Formula & Symmetry & Case & Theory & Remark & Result & lab value \\
\hline
Hf2 S4 Se4 Sn1 Zr1 & C2/m & - & DFT-HSE06 & doubtful: it includes the strain energy of another functional's geometry & excess enthalpy over a mechanical mixture of C2/m Hf2ZrSnSe8 and C2/m Hf2ZrSnS8 9.558 meV atom⁻¹ & - \\
SiP & R3m & +3% uniaxial strain along [1-100] & PBEsol+D3(BJ) & - & theoretical band-gap energy 0.0 eV & unstrained SiP (Cmc21): band gap = 1.71 eV \\
SrLuAgSe3 & Cmcm & - & DFT-HSE06 & - & theoretical smallest valence-to-conduction band gap at the same k-point 2.419 eV & - \\
ordered Cd0.2Zn0.8S0.8Se0.2 & Imm2 & - & DFT-PBEsol & - & static dielectric constant ε_0 10 & - \\